First-principles data

formula	symmetry	system	theory	remark	result	measured
zinc-blende ZnSe	-	r2SCAN-optimized structure	HSE06 with spin-orbit coupling	-	computed E$_g$^dir 2.28 eV	band gap 2.58 eV (298 K)
Nb3Au	Pm-3n	-	vdW-DF-cx	-	lattice parameter along the a axis 5.184 Å	a = 5.21 Å (A15)
A15 GaMo$_3$	-	-	vdW-DF-cx	-	lattice parameter along the a axis 4.922 Å	a = 4.938 Å (2 K, diffraction)
rock-salt NaBr	Fm-3m	-	OFR2	-	lattice parameter along the a axis 5.864 Å	a = 5.973 Å (rock salt)
Mn4Nb2O9	P-3c1	on the r2SCAN+D4 structure	hybrid DFT (HSE06)	on the structure from r²SCAN+D4, of the electrons alone, at long wavelengths	index of refraction 2.18; optical birefringence 0.0800	-
B1 rubidium fluoride	-	-	rVV10	-	bulk modulus K 32 GPa	bulk modulus 26.2 GPa (rocksalt, 293 K)
Zn2PN3	Cmc21	-	LAK	-	average volume per atom 10.8 Å^3/atom	-
hexagonal In$_2$SrAs$_2$	P6$_3$/mmc	-	r2SCAN+D3	-	polycrystalline shear modulus G 33.5 GPa; Young's modulus of a randomly oriented polycrystal 83.0 GPa; isotropic Poisson's ratio 0.237; elastic stiffness coefficient c$_{11}$ 99.6 GPa; elastic stiffness coefficient c$_{12}$ 29.0 GPa; elastic stiffness coefficient c$_{13}$ 29.4 GPa	-
CsCl-type AuTm	Pm$\bar{3}$m	-	DFT-PBEsol	-	average volume per atom 21.3 Å^3/atom	volume 21.73 Å³/atom (diffraction)
monoclinic In$_2$Li$_2$SiSe$_6$	Cc	using the r2SCAN-rVV10 relaxed structure	r2SCANh	-	computed band gap E$_g$ 2.53 eV	band gap 2.54 eV (powder)
zinc-blende gallium mononitride	-	-	RPBE	-	lattice parameter along the a axis 4.584 Å	a = 4.51 Å (cubic)
Cu3SbSe4	I-42m	on the r2SCAN structure	HLE17	-	computed band gap E$_g$ 0.00 eV	band gap 0.31 eV
monoclinic Ti$_3$Nd$_2$BaO$_{10}$	P2$_1$/m	-	revPBE	of the electrons alone, at long wavelengths	index of refraction 2.30; optical birefringence 0.127	-
orthorhombic CoLuC$_2$	Amm2	-	RPBE	-	average volume per atom 11.8 Å^3/atom	-
orthorhombic strontium indium oxide	Pnma	-	HSEsol	-	lattice parameter along the a axis 9.741 Å; lattice parameter b 3.242 Å; lattice parameter c 11.413 Å	a = 9.809, b = 3.265, c = 11.449 Å (diffraction, on the paper's own axes)
K2Si2O5	Cc	-	DFT-PBE	-	ΔH$_f$ -2.51 eV per atom	formation enthalpy -2508.7 kJ/mol (monoclinic, 298 K)
alpha-tricadmium diphosphide	P4$_2$/nmc	r2SCAN-optimized structure	mBJ	-	computed band gap E$_g$ 0.84 eV	band gap 0.5 eV (bulk)
portlandite (calcium dihydroxide)	-	-	PBE, Reuss's bound, as under hydrostatic pressure	-	bulk modulus K 22 GPa	bulk modulus 31.6 GPa (single crystal, Brillouin scattering)
tongbaite (trichromium dicarbide)	-	-	revPBE	-	average volume per atom 8.9 Å^3/atom	volume 9.02 Å³/atom (diffraction)
wurtzite MgTe	P63mc	on the r2SCAN+rVV10 structure	HISS	-	computed E$_g$^dir 3.77 eV	band gap 3.49 eV (β, wurtzite, direct)
orthorhombic ZnTm$_2$BaO$_5$	Pnma	-	r2SCANh	-	static k value 17.5	static permittivity 16.1 (at 9.9 GHz)
YbCl2	Pbca	-	DFT-PBE	-	ΔH$_f$ -2.27 eV per atom	formation enthalpy -191.1 kcal/mol, or -2.762 eV/atom (298 K)
matlockite-type strontium chloride fluoride	P4/nmm	-	r2SCAN0	-	computed band gap E$_g$ 8.45 eV	-
orthorhombic lutetium monosilicide	Cmcm	-	DFT (r2SCAN)	-	ΔH$_f$ -0.84 eV per atom	-